Ruddlesden-Popper SrSm2Al2O7: calculated and measured properties

Mean speed of sound. Calculations give 4.57 km/s with r²SCAN. Experiment gives 4.687 km/s (polycrystal, 94.8% dense, ultrasonic).